Compound, Space group, Case, measured, Theory, Remark, Highest phonon wavenumber at q = 0 (without LO–TO splitting) [1/cm]
rhombohedral Cu2Br3, No. 167, -, -, PET-OMat-S (machine-learned potential), without LO-TO splitting, 167
orthorhombic AgSbF2Br2, No. 31, -, -, PET-MAD-S 1.6+D3(BJ) (machine-learned potential), doubtful: it relaxed to a cell whose proportions differ from the given one's by over 8%; without LO-TO splitting, 513
D022 NbGa3, -, -, -, PET-MAD-S 1.6 (machine-learned potential), without LO-TO splitting, 243
MoSe2, -, two-dimensional structure, -, PET-MAD-S 1.6 (machine-learned potential), without LO-TO splitting, 351
MgI2, R-3m, -0.8% biaxial strain in the (0001) plane, -, vdW-DF, without LO-TO splitting, 277
WSSe, -, "two-dimensional structure, biaxially strained in plane by -1%", -, PET-OMat-S+D3(BJ) (machine-learned potential), without LO-TO splitting, 419
Sc2SeTe2, -, two-dimensional structure, -, PET-MAD-S 1.6 (machine-learned potential), without LO-TO splitting, 263
rutile SnO2, P42/mnm, +2% uniaxial strain along [001], unstrained SnO2 (P42/mnm): highest zone-centre phonon = 781 cm⁻¹ (Raman), LDA, without LO-TO splitting, 740